{"compound": "Sr3CaTi4O12", "space_group": "C2", "system": "(11-3) surface", "method": "r²SCAN", "surface energy [J/m²]": 1.2}
{"compound": "manganese distannide (MnSn2)", "space_group": "I4/mcm", "method": "PBEsol, at 300 K with vibrations", "vibrationally corrected PBEsol equilibrium volume at 300 K [Å³ per atom]": 19.37, "experimental value": "volume = 19.94 Å³/atom (157 K, diffraction)"}
{"compound": "CsReO4", "space_group": "I41/a", "method": "an optimally tuned hybrid (PBE-based, with a spin-orbit correction)", "calculated smallest vertical gap minus fundamental gap at the optimally tuned hybrid level [eV]": 0.00}
{"compound": "ScZr2Bi", "space_group": "Cmcm", "method": "r²SCAN", "K_0 [GPa]": 80}